DFT results

Compound  Space group  System  Theory  Volume per atom [Å3/atom]  lab value
Ga₃Al₅N₃As₅  Cm  +1% biaxial strain in the (100) plane  DFT-PBEsol  19  -
minrecordite (CaZnC₂O₆)  -  -  PET-OMAD-S+D3(BJ) (machine-learned potential)  10  -
rocksalt TaC  -  -  r²SCAN+SOC  11  volume = 11.04 Å³/atom (diffraction)
ZrV₃O₈  C2/m  -3% uniaxial strain along [010]  DFT-PBE  11  -
Cd2HgS3  P3m1  -  DFT-PBEsol  25  -
MgY₂NiLi  Cmmm  -  revPBE  24  -
Zr2Sn2S7Se  P3m1  at 2 GPa  PBE+D3(BJ)  22  -
CaTi2SnO6  P4/mmm  -  DFT-PBEsol  12  -
Ti₂CN  Pmm2  -  DFT-r2SCAN  10  -
Ga₂Al₂N₃Sb  Pm  -  DFT-PBEsol  15  -
Sr₄In₂PN  Amm2  -  DFT-PBE  31  -
PtNiCu₃  R3m  -  DFT-PBEsol  12  -